Within DFT-LDA, Ti3AlC2 (P63/mmc) is found to have a shear elastic modulus of 139 GPa and a Young's modulus E of 331 GPa. As measured, Ti3AlC2 (P63/mmc) has a shear modulus of 124 GPa (295 K, pulse-echo ultrasound) and a Young's modulus of 297 GPa.
Within r2SCAN+rVV10, the (130) surface of BiMg2O2(AsO4) (Cmcm) is found to have a surface energy σ of 0.90 J/m2.
La3 O3 Sb1 (C2/m) was studied in HSE06 hybrid DFT, where its theoretical minimum direct band gap equals 1.43 eV and its theoretical E_gap with SO coupling equals 1.26 eV.
a Ba3 Fe1 Nb2 O9(01-12) slab (P-3m1) was studied in r2SCAN meta-GGA, where its surface energy σ equals 0.90 J/m2.
Ni9 Sc1 U2 (R3m) (no spin) was studied in r2SCAN meta-GGA, where its theoretical E_gap equals 0.00 eV.
Ba24 O36 W1 Zr5 (P-3) was studied in r2SCAN meta-GGA, where its bulk modulus equals 84 GPa.
An O interstitial (O(i)) in Ga2 Ge1 I8 (C2/m) was studied in the study of a defect in DD-RSH-CAM (with r2SCAN+rVV10's lattice and size correction), where its DD-RSH-CAM acceptor transition level of the defect relative to the valence band maximum equals 1.56 eV and its depth of the deepest CTL from the closest band edge (DD-RSH-CAM functional) equals 1.56 eV.
As1 Cu1 In2 Te2 (I-4m2) was studied in HSE06 hybrid DFT, where its average volume per atom equals 29.8 Å³/atom.
Mg1 O8 Zn7 (Cm) was studied in HSE06 hybrid DFT, where its total magnetic moment per atom equals 0.00 μ_B/atom.
Within r2SCAN+rVV10, a 2H-TaSe2(0001) slab is found to have a surface energy σ of 0.19 J/m2.
Y2Si3 (Imm2) was studied in r2SCAN meta-GGA, where its mean energy for a set of vacant lattice sites equals 0.72 eV.
Within r2SCAN meta-GGA, a B2 Pd13(10-2) slab (P-1) is found to have a work function of 4.77 eV.